DFT results

Within rVV10, vacancy-ordered double perovskite Rb2SnBr6 (space group Fm-3m) is found to have a calculated least direct gap of 0.69 eV.
distorted inverse spinel VCuLiO4 was studied in r2SCAN0, where its calculated least direct gap equals 4.74 eV. Experiment gives it an optical gap of 2.15 eV (single crystal, along b, ellipsometry on cooling).
Within revPBE, Ta2Tl4S11 (space group No. 2) (remark: it relaxed far from the starting structure) is found to have a calculated least direct gap of 1.69 eV.
Within HSEsol, beta-HfB2O5 is found to have a calculated least direct gap of 6.40 eV.
Ba2B6O13H4 (space group No. 4) was studied in optB86b-vdW, where its calculated least direct gap equals 5.50 eV.
Within HSE06+D3, NaNO2 (space group Imm2) is found to have a calculated least direct gap of 4.64 eV. When NaNO2 (Imm2) is measured, the optical gap is 3.14 eV (single crystal, 298 K, approximate, optical absorption edge).
Within G0W0@r2SCAN, plus r2SCAN's shift by spin-orbit coupling, NbBr5 (space group No. 2) (using the r2SCAN-rVV10 relaxed structure) is found to have a calculated least direct gap of 2.95 eV.
perovskite CoHoO3 (lattice parameters and atomic positions from r2SCAN+U) was studied in DFT-HSE06 (remark: 4f levels left out), where its calculated least direct gap equals 3.21 eV.